Computed values

| Compound | Space group | experimental value | Method | Remark | Computed band gap E_g [eV] |
|---|---|---|---|---|---|
| AlTeBr | #14 | - | HSE | - | 3.63 |
| Li2Se | #216 | - | HSE | - | 4.11 |
| Gd2Pt12B5 | P1 | - | r²SCAN | - | 0.00 |
| Sn3O4 | #14 | Sn3O4 (P21/c): band gap = 2.46 eV (powder, nanostructure, UV-vis diffuse reflectance) | DD-r2SCANH with spin-orbit coupling | - | 3.00 |
| GeH3Br | P21/c | - | HSE | - | 5.35 |
| Cs2Pd | #194 | - | HSE | - | 1.43 |
| monoclinic NaSbS2 | #15 | optical gap = 1.73 eV (at room temperature, by diffuse reflectance, on a powder) | rev-vdW-DF2 | - | 0.67 |
| Li2BaMg2Ge2 | #166 | - | GGA-PBE | - | 0.00 |
| Hf5Rh2Au4Sn6 | Cm | - | r²SCAN | - | 0.00 |
| BeAl2O4 | #160 | BeAl2O4 (Pnma): band gap = 9.0 eV (single crystal, 300 K, estimate from VUV reflection and luminescence excitation spectra) | PBE0 | - | 9.37 |
| ST12 Ge | - | - | HSE | - | 0.94 |
| Ag3F8 | P21/c | - | r2SCANh | - | 2.01 |
| Na6Si2O7 | #1 | - | HSE | - | 4.93 |
| K2TiO3 | #63 | - | an optimally tuned hybrid | - | 6.27 |
| BaZnS2 | #122 | - | r²SCAN | - | 2.47 |
| CrSCl | #109 | - | HSE | - | 2.75 |
| CaSmCrO4 | #36 | - | r2SCAN+U | 4f levels left out | 3.05 |
| KVMoCl6 | #143 | - | HSE | - | 2.56 |
| CdHfTeO6 | #163 | - | r2SCANh | - | 4.36 |
| In2ThF6 | #1 | - | HSE | - | 3.20 |
| Zn3AsI3 | #6 | - | HSE | - | 2.51 |
| Ba2CaAl3Ge3 | P63/mmc | - | r²SCAN | - | 0.00 |
| Ti2NiSi2 | #127 | - | r²SCAN | - | 0.00 |
| Mn4AsBr5 | #5 | - | r2SCAN+U+rVV10 | - | 2.14 |
| Cs2CuAlP2 | #84 | - | HSE | - | 2.09 |
| PdGeSe | #29 | - | HSE | - | 0.00 |
| AlOF | Pnma | - | HSE | - | 7.30 |
| trirutile CrTa2O6 | #136 | - | GGA-PBE | - | 0.00 |
| Na3PO4 | #31 | - | HSE | - | 5.78 |
| RbMg2Se2Br | #26 | - | r2SCANh | - | 3.89 |
| Ba2AuN | #164 | - | HSE | - | 0.91 |
| BiMg4AlTe4 | #160 | - | HSE | - | 1.22 |